r2SCAN run on Al6PtCoNb4 (P-3m1), -1.6% (0001) biaxial strain finished: D(E) averaged from about 0.4 eV below to about 0.4 eV above EF = 0.546 states/eV per atom, energy relative to the unstrained structure = 8.402 meV/atom, direction-averaged in-plane stress σip (positive for tension) = -5.597 GPa
HSE06 run on TiRhCoIn (I-4m2) finished: D(E) averaged from about 0.4 eV below to about 0.4 eV above EF = 0.274 states/eV per atom, largest local spin magnetic moment μ_spin = 1.760 μB
r2SCAN run on Zr4C2NO (P2/m) finished: D(E) averaged from about 0.4 eV below to about 0.4 eV above EF = 0.268 states/eV per atom, ΔE vs. Cmmm order = -21.16 meV/atom
vdW-DF-cx run on LuBaP2O8 (P-3m1) finished: D(E) averaged from about 0.4 eV below to about 0.4 eV above EF = 0.748 states/eV per atom
r2SCAN run on Nb11Ru (Immm), +3% uniaxial strain along [010] finished: D(E) averaged from about 0.4 eV below to about 0.4 eV above EF = 1.087 states/eV per atom, energy relative to the unstrained structure = 9.672 meV/atom, stress along the uniaxial loading direction (positive for tension) = 5.874 GPa
PBEsol run on InB6N4As3 (Imm2) finished: D(E) averaged from about 0.4 eV below to about 0.4 eV above EF = 0.093 states/eV per atom
LDA run on L10 MnGa (P4/mmm), +3% uniaxial strain along [110], other dimensions held (remark: not the ground state) finished: D(E) averaged from about 0.4 eV below to about 0.4 eV above EF = 1.201 states/eV per atom, largest local spin magnetic moment μ_spin = 2.960 μB
LDA run on YBa5N6 (C2/m) finished: D(E) averaged from about 0.4 eV below to about 0.4 eV above EF = 1.179 states/eV per atom
PBEsol run on Al3B3Sb4As2 (P3m1), -2.4% (0001) biaxial strain, out-of-plane dimension fixed finished: D(E) averaged from about 0.4 eV below to about 0.4 eV above EF = 0.168 states/eV per atom, energy relative to the unstrained structure = 10.27 meV/atom, direction-averaged in-plane stress σip (positive for tension) = -3.534 GPa
r2SCAN run on VGe2 (Pnma) finished: D(E) averaged from about 0.4 eV below to about 0.4 eV above EF = 0.665 states/eV per atom
HSE06 run on In5Al3Pd2Ce (Cm), +1.5% (100) biaxial strain finished: D(E) averaged from about 0.4 eV below to about 0.4 eV above EF = 0.218 states/eV per atom, electron spin polarization in an energy window around EF = 0.29 %, largest local spin magnetic moment μ_spin = 1.014 μB
TM run on MnFe8Pt3Pd4 (P4mm) finished: D(E) averaged from about 0.4 eV below to about 0.4 eV above EF = 0.699 states/eV per atom, electron spin polarization in an energy window around EF = -29.52 %, largest local spin magnetic moment μ_spin = 3.121 μB
OFR2 run on Cu2AgMn (R-3m), at p = 15 GPa finished: D(E) averaged from about 0.4 eV below to about 0.4 eV above EF = 0.379 states/eV per atom, largest local spin magnetic moment μ_spin = 3.742 μB
optPBE-vdW run on Ni9Fe2As (P4/mmm), at p = 5 GPa finished: D(E) averaged from about 0.4 eV below to about 0.4 eV above EF = 0.939 states/eV per atom, electron spin polarization in an energy window around EF = -47.61 %, largest local spin magnetic moment μ_spin = 2.883 μB
SOGGA run on Nb5Si3 (I4/mcm) finished: D(E) averaged from about 0.4 eV below to about 0.4 eV above EF = 0.432 states/eV per atom
r2SCAN+D3(BJ) run on MoV2Se6 (P1), ordered, space group Cm finished: D(E) averaged from about 0.4 eV below to about 0.4 eV above EF = 0.407 states/eV per atom, ΔE vs. C2/m order = 10.61 meV/atom
PBEsol run on MgCu6Ge (Cmmm), ordered, space group Cmmm finished: D(E) averaged from about 0.4 eV below to about 0.4 eV above EF = 0.267 states/eV per atom, ΔE vs. P4/mmm order = 6.590 meV/atom
PBEsol run on ordered Hf0.75Ti0.25Fe2 (R3m), +1.5% (10-10) biaxial strain, out-of-plane dimension fixed (remark: doubtful) finished: D(E) averaged from about 0.4 eV below to about 0.4 eV above EF = 0.919 states/eV per atom, electron spin polarization in an energy window around EF = -10.87 %, largest local spin magnetic moment μ_spin = 1.844 μB, energy relative to the unstrained structure = 7.660 meV/atom, direction-averaged in-plane stress σip (positive for tension) = 5.975 GPa
r2SCAN run on PtCoO4 (I4_1md), non-spin-polarized (remark: doubtful) finished: D(E) averaged from about 0.4 eV below to about 0.4 eV above EF = 0.594 states/eV per atom, energy relative to the ferromagnetically initialized state = 22.65 meV per Co atom
PBEsol run on Fe2TeO6 (P4_2/mnm) finished: D(E) averaged from about 0.4 eV below to about 0.4 eV above EF = 0.515 states/eV per atom, electron spin polarization in an energy window around EF = -52.95 %, largest local spin magnetic moment μ_spin = 1.138 μB [expt.: ordered moment = 4.35 μB (for Fe, 3 K, neutron powder diffraction)]
PBEsol run on In2Rh (Fm-3m) finished: D(E) averaged from about 0.4 eV below to about 0.4 eV above EF = 0.496 states/eV per atom, GH = 31.55 GPa, E_VRH = 86.29 GPa, second-order elastic constant C11 = 150.2 GPa, second-order elastic constant C12 = 87.66 GPa, second-order elastic constant C44 = 31.75 GPa
r2SCAN+SOC run on HfRuGe (Pnma), +1% biaxial strain in the (100) plane finished: D(E) averaged from about 0.4 eV below to about 0.4 eV above EF = 0.336 states/eV per atom
LDA (VWN) run on NbTe2 (P6_3/mmc), +2% (0001) biaxial strain finished: D(E) averaged from about 0.4 eV below to about 0.4 eV above EF = 0.687 states/eV per atom
HSE06 run on MgY5Mn3Ni3 (Imm2), on the lattice of MgSc5Mn3Ni3 finished: D(E) averaged from about 0.4 eV below to about 0.4 eV above EF = 0.339 states/eV per atom, electron spin polarization in an energy window around EF = 42.66 %, largest local spin magnetic moment μ_spin = 4.336 μB